Calculated properties

compound & space group & case & theory & volume [Å³/atom] & measured \\
\hline
Br6 Ca2 Cd1 & C2/m, #12 & - & HSE06+D3(BJ) & 30.0 & - \\
Nb4 S3 Se5 & P3m1, #156 & -1.2% uniaxial strain along [1-100] & rVV10 & 21.9 & - \\
Ni2 Si2 Yb1 & I4/mmm, #139 & - & MACE-MPA-0 (machine-learned potential) & 15.2 & - \\
H1 Li1 Pd1 & P4/mmm, #123 & - & PBEsol & 9.9 & - \\
Hf3SSe3Te2 & P3m1 & - & rev-vdW-DF2 & 26.4 & - \\
B1 Ga4 P4 Sb1 & R3m, #160 & at 3 GPa & r²SCAN & 19.4 & - \\
Cu1 Pd3 & P6$_3$/mmc, #194 & - & r²SCAN & 14.2 & - \\
rhombohedral Sb & R-3m, #166 & - & r²SCAN & 31.7 & volume 30.14 Å³/atom (diffraction) \\
BaPdZnIn & R3m & - & r2SCAN-L & 27.1 & - \\
Ni6 Sn1 Ta1 & P4/mmm, #123 & - & rVV10 & 13.0 & - \\
NiAs-type TiSe & - & -1% biaxial strain in the (11-20) plane & HSE06 & 16.6 & unstrained TiSe (P63/mmc): volume 17.06 Å³/atom (diffraction) \\
Bi1 Cs1 H1 In1 & P3m1, #156 & - & SCAN0 & 32.8 & - \\